Simulation summary

## ordered Zr₀.₅Ti₁.₅Ge in I4mm
DFT (r2SCAN) results
formation energy per atom: -0.7 eV per atom

## CrB-type NbB in Cmcm
DFT (r2SCAN) results
unit-cell parameter a: 3.298 Å
length of lattice vector b: 8.748 Å
c-axis lattice parameter: 3.166 Å
experiment: a = 3.298, b = 8.724, c = 3.166 Å (diffraction, on the paper's own axes)

## intermetallic Sr₈PtBi₅ in I4̄
TASK results
near-Fermi-level density of states (DOS, window half-width ≈ 0.4 eV): 0.513 states/eV per atom

## FeRh4 in I4/mmm
DFT (r2SCAN) results
remark: not the ground state
near-Fermi-level density of states (DOS, window half-width ≈ 0.4 eV): 1.200 states/eV per atom
spin polarisation in the vicinity of the Fermi level: -4.43 %
maximum spin magnetic moment on a single atom: 3.288 μ_B